Calculated properties

formula, space group, measured, theory, result
Pb2MnO4, P-421c, -, r²SCAN0, calculated bandgap 3.36 eV
calcite-type magnesium carbonate, -, "shear modulus 68 GPa (magnesite, single crystal, 298 K, isotropic average), Young's modulus 169.7 GPa (magnesite), Poisson's ratio 0.247 (magnesite), C11 259 GPa (magnesite, 298 K), C12 75.6 GPa (magnesite, 298 K), C13 58.8 GPa (magnesite)", PBE, shear modulus (isotropic average) 61.6 GPa; polycrystalline Young's modulus E 154 GPa; Poisson's ratio of a randomly oriented polycrystal 0.250; c11 236 GPa; c12 70.3 GPa; c13 51.9 GPa
Ga4SnSe7, Pc, "volume 26.25 Å³/atom (293 K, diffraction)", B3LYP, mean atomic volume 29.4 Å3/atom
chromia (Cr2O3), R-3c, "ordered moment 2.8 μB (corundum, for Cr, neutron diffraction)", vdW-DF-cx, site-resolved spin magnetic moment of Cr 2.17 μB
wolframite-type magnesium tungstate, P2/c, volume 11.00 Å³/atom (diffraction), optB86b-vdW, mean atomic volume 11.1 Å3/atom
celestine (strontium sulfate), Pnma, "formation enthalpy -1453.1 kJ/mol, or -2.5101 eV/atom (298 K)", vdW-DF3-opt2, formation energy per atom -2.38 eV per atom
alpha-lithium iridate, -, -, HSE06+D3, shear modulus (isotropic average) 60.9 GPa; polycrystalline Young's modulus E 157 GPa; Poisson's ratio of a randomly oriented polycrystal 0.289; c11 190 GPa; c12 102 GPa; c13 71.8 GPa
zinc-blende aluminum phosphide, -, "smallest direct gap 3.6 eV (cubic, 4.2 K, at Γ point)", r²SCAN0, calculated Eg (direct) 5.29 eV
antifluorite potassium oxide, -, volume 22.22 Å³/atom (diffraction), PBE, mean atomic volume 22.6 Å3/atom
NaCl-type lithium iodide, -, "bulk modulus 17.2 GPa (rocksalt, 298 K, isothermal, from compiled compressibilities)", "PET-OMAD, Reuss's bound at 300 K, on a structure that the potential relaxed and DFT didn't", K0 17 GPa
jadarite NaLiHSiB3O8, -, -, RPBE, calculated bandgap 5.27 eV
spinel magnesium chromite, -, "formation enthalpy -1782.7 kJ/mol, or -2.6395 eV/atom (298 K)", r²SCAN+rVV10, formation energy per atom -2.68 eV per atom